Calculated properties

Compound, Symmetry, Case, Functional, Remark, Result, observed
rhombohedral Ta2NbMoC3, "R3m, no. 160", under 10 GPa, DFT (PBEsol), -, electronic density of states near the Fermi level (within about 0.2 eV) 0.202 states/eV per atom, -
trigonal SbVS4, "P3m1, no. 156", "-3% (0001) biaxial strain, out-of-plane dimension fixed", vdW-DF-cx, -, electronic density of states near the Fermi level (within about 0.2 eV) 0.446 states/eV per atom; spin polarisation in the vicinity of the Fermi level 19.54 %; max. atomic spin moment ms 1.024 Bohr magnetons, -
BaYAgCuO5, P4mm, -, DFT (PBE), doubtful, electronic density of states near the Fermi level (within about 0.2 eV) 0.441 states/eV per atom, -
orthorhombic Ru2GeSi, "Pmn2_1, no. 31", in the Ni2GeSi lattice, DFT-LDA, -, electronic density of states near the Fermi level (within about 0.2 eV) 0.730 states/eV per atom, -
SnSiTe, P4/nmm, -, LDA+SOC, -, electronic density of states near the Fermi level (within about 0.2 eV) 0.447 states/eV per atom, -
hexagonal MnBi, "P6_3/mmc, no. 194", -, DFT (PBEsol), -, electronic density of states near the Fermi level (within about 0.2 eV) 0.484 states/eV per atom; mean magnitude of the group velocity on the Fermi surface 5.711 10⁵ m/s; spin polarisation in the vicinity of the Fermi level 5.17 %; max. atomic spin moment ms 3.398 Bohr magnetons, "ordered moment 3.9 μB (for Mn, at 5 K, by neutron diffraction, on a single crystal)"
monoclinic ZrW2TiSi4, "Pm, no. 6", shear strain of +3% between the [010] and [001] directions, WC, -, electronic density of states near the Fermi level (within about 0.2 eV) 0.635 states/eV per atom, -
cubic CuAl3, "Pm-3m, no. 221", -, DFT (PBE), -, electronic density of states near the Fermi level (within about 0.2 eV) 0.354 states/eV per atom; shear modulus (VRH average) 35.03 GPa; polycrystalline Young's modulus (Hill) 93.36 GPa; ΔE (vs. Cmmm phase) 9.82 meV per atom; transverse elastic wave velocity in the polycrystal 2.982 km/s; Debye temperature derived from elastic moduli 401.8 K, -
orthorhombic PdGe, -, shear strain of +1.2% between the [100] and [001] directions, DFT (PBE), -, electronic density of states near the Fermi level (within about 0.2 eV) 0.260 states/eV per atom; strain energy per atom 0.577 meV per atom; shear stress 0.917 GPa, -
MgCuAsBr, P4/mmm, -, rSCAN, -, electronic density of states near the Fermi level (within about 0.2 eV) 0.601 states/eV per atom; mean magnitude of the group velocity on the Fermi surface 4.464 10⁵ m/s, -
Pt2SSeTe2, Pm, +1% biaxial strain in the (001) plane, optB88-vdW, -, electronic density of states near the Fermi level (within about 0.2 eV) 0.285 states/eV per atom; strain energy per atom 1.338 meV per atom; mean in-plane stress σ∥ (positive = tensile) 0.930 GPa, -
rhombohedral WNbC, "R3m, no. 160", -, WC, -, electronic density of states near the Fermi level (within about 0.2 eV) 0.591 states/eV per atom; mean magnitude of the group velocity on the Fermi surface 5.058 10⁵ m/s, -